Simulation summary

At the DFT (PBE) level, tetragonal ordered Hg$_{0.5}$Cd$_{0.5}$Te in P$\bar{4}$m2 shows a ρ of 6.444 g/cc, an avg. NN distance r$_{NN}$ of 2.873 Å, a lattice constant a of 4.698 Å, a lattice constant c of 6.633 Å and an average distance from the Cd site to its 4 nearest neighbors of 2.870 Å.

According to DFT (PBEsol), RbLaS2 in R-3m (+1.6% uniaxial strain along [0001]) has a lattice constant a of 4.251 Å, a lattice constant c of 23.00 Å, a ρ of 3.994 g/cc, an avg. NN distance r$_{NN}$ of 3.008 Å, a minimum distance from Rb to its nearest neighbors of 3.372 Å and a first-shell Rb bond distance (max.) of 3.372 Å. Experiment gives unstrained RbLaS2 (R-3m) a = 4.292, c = 22.89 Å (Guinier powder diffraction).

At the DFT (r2SCAN) level, cubic MgO$_{6}$Pb$_{2}$Te (-0.75% biaxial strain in the (001) plane) shows a lowest ω$_{opt}$(Γ) (< 0 if imaginary) of -111.0 cm⁻¹.

According to DFT (LDA), La2FeAlO6 in P4/mmm has a net magnetization of 0.13 μB/atom.

At the PET-MAD-S 1.6+D3(BJ) (machine-learned potential) level, cubic ordered KI$_{0.75}$Cl$_{0.25}$ in Pm$\bar{3}$m shows a lowest ω$_{opt}$(Γ) (< 0 if imaginary) of 28.25 cm⁻¹.

According to RPBE, rhombohedral COTiW in R3m has a volume per atom of 11.0 Å³ per atom.

At the MACE-MPA-0 (machine-learned potential) level, HgPbSe2 in P3m1 shows an E$_{form}$ of -0.30 eV per atom.

According to HSE06@PBE, nitratine (sodium nitrate) in R$\bar{3}$c has a calculated VBM–CBM gap of 5.19 eV.

According to AM05, cubic vanadium nickel silicide VNiSi in F$\bar{4}$3m (remark: doubtful: it includes the strain energy of another functional's geometry) has an E$_{form}$ of -0.33 eV per atom.

According to DFT (r2SCAN), tetragonal Mg$_{2}$O$_{2}$PSc in I4/mmm (at 8 GPa) has a ΔV/V$_{0}$ of -5.705 %.

According to PBE+D3(BJ), hexagonal ReSSe in P$\bar{6}$m2 (on the lattice of WSSe) has a net magnetization of 0.06 μB/atom.

According to WC, tetragonal magnesium copper oxide MgCu$_{2}$O$_{4}$ in I4$_{1}$/a (at 1.5 GPa) has a calculated smallest direct gap of 0.603 eV.

At the PET-OMat-S (machine-learned potential) level, calcite-type magnesium carbonate shows a volume per atom of 9.6 Å³ per atom. Measurements on it find a volume of 9.30 Å³/atom (diffraction).

At the r2SCAN+rVV10 level, rhombohedral W-Ta compound W$_{3}$Ta$_{4}$ in R3m (remark: doubtful: it includes the strain energy of another functional's geometry) shows an E$_{form}$ of 0.34 eV per atom.

According to DFT (PBE), Sr3Ni2O5 in Immm (-2.4% biaxial strain in the (100) plane) (remark: doubtful) has a DOS within ~0.2 eV of E$_{F}$ of 0.388 states/eV per atom and a spin polarization P close to the Fermi level of -37.06 %.

At the DFT (PBEsol) level, trigonal AlAsIn$_{2}$Sb$_{2}$ in P3m1 shows a lattice constant a of 4.413 Å, a lattice constant c of 10.88 Å, a ρ of 5.205 g/cc, an avg. NN distance r$_{NN}$ of 2.681 Å, a minimum distance from As to its nearest neighbors of 2.624 Å and a first-shell As bond distance (max.) of 2.648 Å.

At the DFT (PBE) level, trigonal ordered Si$_{0.5}$Ge$_{0.5}$ in P3m1 (+0.8% biaxial strain in the (0001) plane) shows a lattice constant a of 3.993 Å, a lattice constant c of 12.96 Å, a ρ of 3.740 g/cc, an avg. NN distance r$_{NN}$ of 2.416 Å, a minimum distance from Ge to its nearest neighbors of 2.428 Å and a first-shell Ge bond distance (max.) of 2.504 Å.

According to LAK, monoclinic ordered ZnSe$_{0.5}$Te$_{0.5}$ in Pm (Pm order with 44% unlike pairs) (remark: doubtful: it includes the strain energy of another functional's geometry) has an E$_{form}$ of -0.70 eV per atom.

At the DFT (PBE) level, B2 iron monoaluminide (-1% uniaxial strain along [001]) shows a net magnetization of 0.37 μB/atom.

At the DFT (r2SCAN) level, wurtzite HgSe in P63mc shows a volume per atom of 29.9 Å³ per atom. In the lab, HgSe (F-43m) shows a volume of 27.98 Å³/atom (diffraction).

According to DFT (r2SCAN), tetragonal strontium aluminum titanium oxide SrAl$_{2}$TiO$_{6}$ in I$\bar{4}$2m has a m$_{h}$* (harmonic average over directions) of 1.065 m₀.

At the DFT (r2SCAN) level, trigonal AsGaIn$_{2}$P$_{2}$ in P3m1 (on the lattice of In2GaP2Sb) shows a bulk modulus K of 49 GPa.

According to LDA (VWN), NbRu2Al in P4/mmm (+2.25% shear strain between [110] and [001]) has a calculated VBM–CBM gap of 0.00 eV.

According to DFT (PBE), tetragonal Mn-Fe-Pt-Co compound MnFePtCo in P4mm (remark: doubtful: it includes the strain energy of another functional's geometry) has an E$_{form}$ of -0.15 eV per atom.

According to MACE-MPA-0 (machine-learned potential), tetragonal indium sodium oxide InNaO in P4/mmm has a bulk modulus K of 61 GPa.

According to MACE-MPA-0 (machine-learned potential), half-Heusler NbCoSb in F-43m has a lowest ω$_{opt}$(Γ) (< 0 if imaginary) of 161.5 cm⁻¹.

According to DFT (PBEsol), orthorhombic ordered PbZr$_{0.5}$Ti$_{0.5}$O$_{3}$ in Imm2 has a m$_{h}$* (harmonic average over directions) of 0.504 m₀.

According to DFT (PBEsol), bcc tantalum has a ρ of 17.01 g/cc, an avg. NN distance r$_{NN}$ of 2.842 Å, a lattice constant a of 3.281 Å and an average distance from the Ta site to its 8 nearest neighbors of 2.842 Å. Experiment gives it a density of 16.69 g/cm³ (298 K) and a = 3.3 Å (bcc, 298 K).

According to PET-OMat-S (machine-learned potential), trigonal ordered Cd$_{0.5}$Hg$_{0.5}$S$_{0.5}$Se$_{0.5}$ in P3m1 (+0.75% uniaxial strain along [11-20]) has a lowest ω$_{opt}$(Γ) (< 0 if imaginary) of 31.64 cm⁻¹.

At the DFT (LDA) level, rhombohedral antimony (Sb) in R$\bar{3}$m (remark: doubtful) shows a DOS within ~0.4 eV of E$_{F}$ of 0.425 states/eV per atom.

At the DFT (r2SCAN) level, monoclinic lithium bismuth cobalt oxide Li$_{3}$BiCo$_{2}$O$_{6}$ in C2/m shows a net magnetization of 0.00 μB/atom.

According to PET-OMAD-S (machine-learned potential), tetragonal ordered Sn$_{1.5}$Ge$_{0.5}$C in I$\bar{4}$m2 (+2% uniaxial strain along [110], other dimensions held) has an elastic strain energy of 3.411 meV atom⁻¹ and a uniaxial tensile stress (negative in compression) of 2.738 GPa.